RuCo6 (space group R-3, No. 148), (10-11) surface, 8.3 Å film by HSE -> net magnetic moment 1.93 μB per atom
bromide of Millon's base (space group P63/mmc, No. 194), Cl incorporated on the Br sublattice (11-fold site), 1 in 8 by optPBE-vdW -> calculated widest gap near the Fermi level 0.957 eV, calculated gap between filled and empty levels 0.957 eV
LiRuO3 (space group R-3c, No. 167) by MACE-MPA-0 (machine-learned potential) -> shear modulus (Hill average) 67.71 GPa, Young's modulus (Hill average) 177.6 GPa, elastic constant C11 281.6 GPa, elastic constant C12 121.7 GPa, elastic constant C13 111.0 GPa, elastic constant C33 191.5 GPa
MgZn6Te7 (space group R3m, No. 160) by r²SCAN -> lattice constant a 4.352 Å, lattice constant c 74.93 Å
Nb3Ir (space group Pm-3n, No. 223), Zn incorporated on the Ir sublattice, 1 in 8 by r²SCAN -> lattice constant a 5.149 Å, mean distance from the doped site to its 12 nearest neighbours 2.884 Å, change in volume per atom -0.084 %
Zr5Cu3 (space group P4/mmm) by LDA -> density of states within about 0.4 eV of the Fermi level 0.861 states/eV per atom
chalcopyrite-type zinc silicon phosphide, Pt incorporated on the Zn sublattice, 25% Pt by DSH -> calculated widest gap near the Fermi level 0.928 eV, calculated gap between filled and empty levels 0.000 eV, largest spin moment on one atom 0.000 μB [measured: ZnSiP2 (chalcopyrite, I-42d): band gap = 2.13 eV (300 K, pseudodirect, undoped)]
InGaSe3 (space group P21/m) by GAM (remark: doubtful) -> mean electronic relative permittivity 8.739, long-wavelength refractive index (mean over directions) 2.956
TiRh4Al3 (space group P4/mmm) by GGA-PBEsol -> density of states within about 0.4 eV of the Fermi level 0.558 states/eV per atom
Mg4Y5Ag (space group P4/mmm) by HSE12 -> density of states within about 0.4 eV of the Fermi level 0.697 states/eV per atom
Ti2NbVO8 (space group Imm2) by HSE -> largest spin moment on one atom 1.623 μB
Ba2OsHO6 (space group Cm, No. 8), Rb incorporated on the Ba sublattice, 1 in 10 by HSE (remark: not the ground state; doubtful) -> calculated widest gap near the Fermi level 1.158 eV
Ca3SnSe4 (space group Pm-3m) by vdW-DF3-opt2 (remark: doubtful: the gap is so narrow that the bands may be inverted) -> hole mass (harmonic mean over directions) 0.031 m_e
Au4Zn (space group R-3m, No. 166), (10-11) surface, 10.0 Å film by HSE -> calculated band gap 0.00 eV
ordered Ge1.5Si1.5N4 (space group P-6, No. 174), Pb incorporated on the Ge sublattice, 1 in 6 by M05 -> calculated widest gap near the Fermi level 4.993 eV, calculated gap between filled and empty levels 4.993 eV
VZnGa2, (100) film, about 9 Å thick, with Nb for the outermost V by GGA-PBEsol -> net magnetic moment 0.03 μB per atom
UNi4Zn (space group F-43m, No. 216), neutral vacancy on the Ni sublattice, 24-atom cell, from the pure elements by r²SCAN (remark: doubtful: it includes the strain energy of another functional's geometry) -> formation energy 1.53 eV
Ru2CoAl3 (space group P-3m1, No. 164), (10-10) surface, 10.8 Å film by HSE -> calculated band gap 0.00 eV
Eu2PBr (space group R-3m, No. 166) by MS-PBEl -> net magnetic moment 3.50 μB per atom
Mg5Zr4 (space group I4/mmm) by r²SCAN -> density of states within about 0.4 eV of the Fermi level 0.741 states/eV per atom, shear modulus (Hill average) 34.96 GPa, Young's modulus (Hill average) 88.10 GPa, elastic constant C11 115.3 GPa, elastic constant C12 12.38 GPa, elastic constant C13 54.11 GPa
Ni2Mo3O8 (space group P63mc, No. 186) by mBEEF -> largest spin moment on one atom 1.686 μB [measured: ordered moment = 1.1 μB (hexagonal, polar honeycomb M2Mo3O8 type, single crystal, for Ni, 2 K, single-crystal neutron diffraction)]
Ta3Ge2 (space group P4/mbm, No. 127), (100) surface, 13.6 Å film by WC (remark: doubtful: it includes the strain energy of another functional's geometry) -> surface energy 2.22 J/m²
Ta16AlGa (space group C2/m) by r²SCAN (remark: doubtful: it includes the strain energy of another functional's geometry) -> formation energy -0.05 eV per atom
ordered In0.6Ga0.2Al0.2As0.6Sb0.4 (space group Cm, No. 8) by MACE-MPA-0+D3(BJ) (machine-learned potential) -> formation energy -0.14 eV per atom